MgNiCr4O8 (space group F-43m), +2.4% biaxial strain in the (111) plane
functional: rigid-ion Morse (force field)
atomic volume: 10.8 Å³ per atom

LiAgO (space group I4/mmm)
functional: PBE
atomic volume: 13.7 Å³ per atom

lithium fluoride
functional: MACE-MPA-0+D3(BJ) (machine-learned potential)
atomic volume: 8.2 Å³ per atom
measured: volume 8.17 Å³/atom (diffraction)

Os (space group P63/mmc), +1% uniaxial strain along [11-20]
functional: PET-OMat-S (machine-learned potential)
atomic volume: 14.4 Å³ per atom
measured: unstrained Os (P63/mmc): volume 13.99 Å³/atom (diffraction)

In2GaAl3P6 (space group P-4m2)
functional: r2SCAN
atomic volume: 22.1 Å³ per atom

Hf8N5 (space group P-4m2), +2.4% uniaxial strain parallel to [001]
functional: r2SCAN
atomic volume: 14.3 Å³ per atom

YIn2ScN4 (space group P3m1)
functional: PET-MAD-S 1.6 (machine-learned potential)
atomic volume: 15.8 Å³ per atom

hafnium silicate (space group P-4m2)
functional: PBEsol
atomic volume: 9.9 Å³ per atom
measured: HfSiO4 (I41/amd): volume 10.73 Å³/atom (diffraction)

Ta5CAs4 (space group R-3m), P = 3 GPa
functional: SevenNet-0 (machine-learned potential)
atomic volume: 15.8 Å³ per atom

Ti2NiMgO6 (space group R3), P = 5 GPa
functional: rigid-ion Morse (force field)
atomic volume: 10.2 Å³ per atom

IrCoAl2 (space group P4/mmm), +1.2% uniaxial strain along [001]
functional: CHGNet 0.3.0 (machine-learned potential)
atomic volume: 12.7 Å³ per atom

In2PAs (space group R3m)
functional: PBE
atomic volume: 28.0 Å³ per atom